Simulation summary

Mg3ZnSe4 (space group P-43m, #215) by PET-MAD-S 1.6 (machine-learned potential) → νH 0.325, aggregate compressional wave velocity VP 4.576 km s⁻¹, transverse sound velocity vt of the polycrystalline aggregate 2.331 km s⁻¹, Debye temperature from elastic wave velocities 264.5 K
C15 Laves phase TaV2 by DFT-r2SCAN → νH 0.423, aggregate compressional wave velocity VP 4.902 km s⁻¹, transverse sound velocity vt of the polycrystalline aggregate 1.794 km s⁻¹, Debye temperature from elastic wave velocities 246.4 K; vs lab value: Poisson's ratio = 0.375 (300 K, resonant ultrasound spectroscopy), Debye temperature = 295 K (polycrystal, from elastic constants, resonant ultrasound spectroscopy)
Cu3FeSe2S2 (space group P-42m, #111), SL with (m, n) = (2, 2) by DFT-r2SCAN → νH 0.278, aggregate compressional wave velocity VP 3.666 km s⁻¹, transverse sound velocity vt of the polycrystalline aggregate 2.034 km s⁻¹, Debye temperature from elastic wave velocities 248.7 K
Pd2AgSn (space group Fm-3m, #225) by PET-MAD-S 1.6 (machine-learned potential) → νH 0.414